Simulation summary

According to MACE-MPA-0 (machine-learned potential), MgRuGa (Pmmm) (+1.6% biaxial strain in the (100) plane) has a volume per atom of 19 Å^3/atom.
According to PBEsol, SrGaB<sub>2</sub>O<sub>6</sub> (R-3) ((0001) biaxial strain, ε = +0.5%) has a volume per atom of 11 Å^3/atom.
According to rev-vdW-DF2, zinc-blende boron nitride has a volume per atom of 6 Å^3/atom. When it is measured, the volume is 5.91 Å³/atom (diffraction).
At the OFR2 level, ZrRuIr6 (P4/mmm) shows a volume per atom of 15 Å^3/atom.
According to PBEsol, Al<sub>4</sub>PAs<sub>2</sub>Sb (P-42m) (uniaxially strained by -1.2% along [110]) has a volume per atom of 24 Å^3/atom.
According to HSE06, ordered Si<sub>0.3</sub>Ge<sub>0.7</sub> (R3m) ((0001) biaxial strain, ε = -1%) has a volume per atom of 22 Å^3/atom.
At the HSE06 level, TiNb5N3 (Cm) shows a volume per atom of 13 Å^3/atom.
According to PBEsol, RbY<sub>2</sub>TlS<sub>4</sub> (P-6m2) has a volume per atom of 26 Å^3/atom.
According to r2SCAN+D3(BJ)-ATM, Cs2KTlF4 (Cm) has a volume per atom of 24 Å^3/atom.
According to PBEsol, Mo<sub>3</sub>Cr (Pm-3n) has a volume per atom of 15 Å^3/atom.
According to SOGGA, AuCuGa<sub>2</sub>Te<sub>4</sub> (I-42m) has a volume per atom of 28 Å^3/atom.
At the PBEsol level, KYIn<sub>2</sub>I<sub>2</sub>Cl<sub>4</sub> (P1) shows a volume per atom of 36 Å^3/atom.
At the SevenNet-0 (machine-learned potential) level, foordite tin niobate shows a volume per atom of 14 Å^3/atom. Measurements on SnNb2O6 (C2/c) find a volume of 12.87 Å³/atom (diffraction).
According to rVV10, ZrPtSSe<sub>3</sub> (P3m1) has a volume per atom of 24 Å^3/atom.
According to r²SCAN, lithium azide (R-3m) has a volume per atom of 11 Å^3/atom.
At the LDA level, HfNi<sub>2</sub>Cu (I4/mmm) shows a volume per atom of 12 Å^3/atom.